DFT results

[DFT (LDA)] InNbO4 (Cmmm), +2% biaxial strain in the (001) plane, other dimensions held: hole mass (harmonic mean over directions) = 1.985 m_e, energy relative to the unstrained cell = 12.23 meV/atom, mean in-plane stress, positive in tension = 7.594 GPa
[DFT-HSE06] hexagonal CdS: calculated smallest direct gap = 2.283 eV; vs lab value: band gap = 2.5 eV (298 K)
[DFT-PBE] Ru2Pt2GeSi3 (Pm): density = 10.54 g/cm³, mean distance to the nearest neighbour = 2.440 Å, lattice constant a = 5.713 Å, lattice constant b = 3.208 Å, lattice constant c = 6.442 Å, β of the conventional cell = 90.21 °
[rev-vdW-DF2] Ta4NbCr3C4 (Pm), +3.6% shear strain between [001] and [010]: calculated band gap = 0.0 eV
[PBE+D3(BJ)] Al4N3P (P-6m2): energy of formation = -0.1 eV/atom
[DFT-PBE] Sr2LaTaAs4 (C2/m), +1% uniaxial strain along [010]: density of states within about 0.2 eV of the Fermi level = 0.208 states/eV per atom, energy relative to the unstrained cell = 0.630 meV/atom, uniaxial stress, positive in tension = 0.766 GPa
[DFT-PBEsol] NbVMoO8 (Cm), -1% uniaxial strain along [001]: calculated band gap = 1.1 eV
[DFT (LDA)] face-centered cubic Au: volume = 17 Å³/atom; vs lab value: volume = 16.96 Å³/atom (diffraction)
[DFT-r2SCAN] CsCu2I3 (Cmcm), +1.5% biaxial strain in the (010) plane: hole mass (harmonic mean over directions) = 1.611 m_e
[DFT-PBE] Ta2NbSi6 (C222): energy of formation = -0.5 eV/atom
[PBEsol+D3] wurtzite GaAs, +2% biaxial strain in the (10-10) plane (remark: without LO-TO splitting): top optical phonon = 266 cm-1; vs lab value: GaAs (P63mc): highest zone-centre phonon = 267 cm⁻¹ (nanostructure, Raman scattering at room temperature)
[DFT-PBEsol] CeZrNi4 (F-43m): calculated band gap = 0.0 eV
[MACE-MPA-0 (machine-learned potential)] Ga6AlSb7 (Imm2), +1% biaxial strain in the (001) plane: energy relative to the unstrained cell = 1.206 meV/atom, mean in-plane stress, positive in tension = 0.641 GPa
[Stillinger-Weber (force field)] wurtzite ZnS (P63mc), -1% biaxial strain in the (0001) plane: volume = 20 Å³/atom; vs lab value: unstrained ZnS (P63mc): volume = 19.81 Å³/atom (diffraction)
[DFT-PBEsol] Hf4ZrTa5Si6 (P3), +3.6% biaxial strain in the (0001) plane: strain normal to the (0001) plane = -1.420 %
[GW (G0W0 from PBE)] ZnTe (F-43m), -1.5% biaxial strain in the (001) plane: calculated smallest direct gap = 1.989 eV; vs lab value: unstrained ZnTe (F-43m): band gap = 2.26 eV (bulk)